Compound	Space group	Case	Functional	Remark	Result	measured
Ba2SrSnHf4O12	I4/mmm	-	DFT-PBEsol	-	average electron effective mass 0.94 m₀	-
Cd2ZnS3	No. 156	mercury-for-cadmium substitution (site 1 of 2), substituted fraction x = 1/8	PET-OMat-S (machine-learned potential)	-	substitutional energy 1.1 eV	-
Ag3Cr3SeS2Te3	No. 8	-	PET-OMat-S (machine-learned potential)	-	formation energy -0.3 eV/atom	-
MgCdS2	-	slab model of the (11-20) surface, film thickness ~8 Å, {110}-oriented with respect to the parent cubic axes	DFT-r2SCAN	-	electron affinity (EA) 3.6 eV	-
cristobalite-like boron phosphate	-	-	DFT-r2SCAN	-	computed largest gap near E_F 8.262 eV; computed energy of the lowest unoccupied state relative to the highest occupied state 8.262 eV	-
TaVN	No. 129	-	PET-OMat-S (machine-learned potential)	-	modulus of rigidity (Hill average) 130.5 GPa; Young's modulus (Voigt–Reuss–Hill average) 337.1 GPa; c11 452.8 GPa; c12 215.8 GPa; c13 161.6 GPa; c33 444.5 GPa	-
NaSnSb	No. 186	neutral tin vacancy defect, simulation box of 24 atoms	DFT-r2SCAN	doubtful: the moment doesn't fit the electron count, so bands are partly filled on this k-mesh	computed energy of the lowest unoccupied state relative to the highest occupied state 0.000 eV	-
LiNiSSe	No. 156	-	DFT-PBEsol	-	computed E_gap 0.0 eV	-
NiAs-type vanadium phosphide	-	-	DFT (LDA)	-	mean atomic volume 13 Å³ per atom	volume 13.62 Å³/atom (diffraction)
PbGeAs2	Cm	sheet, 2 layers	DFT (LDA)	-	IP 4.8 eV	-
chromium(III) fluoride	No. 167	-	vdW-DF	-	largest atomic spin magnetic moment 2.755 μB	ordered moment 3 μB (for Cr, 4.2 K)
C15 TaV2	Fd-3m	-	DFT (LDA)	-	N(E) within ~0.4 eV of E_F 1.003 states/eV per atom	-
MgCdZn2O4	No. 8	(010)-oriented surface, film thickness 6.8 Å	HSE06@PBE	-	computed E_gap 3.0 eV	-
Si9C	No. 160	neutral silicon vacancy defect (site 6 of 9), simulation box of 40 atoms	GFN1-xTB (tight binding)	-	N(E) within ~0.4 eV of E_F 0.215 states/eV per atom	-
α-Sn	Fd-3m	(001) surface, 9.8 Å film, hydrogen-capped	PBE+D3(BJ)	-	IP 4.7 eV	-
SrIn2Al2	No. 44	(100)-oriented surface, film thickness 4.7 Å	r2SCAN+rVV10	-	E_vac − E_F 4.0 eV	-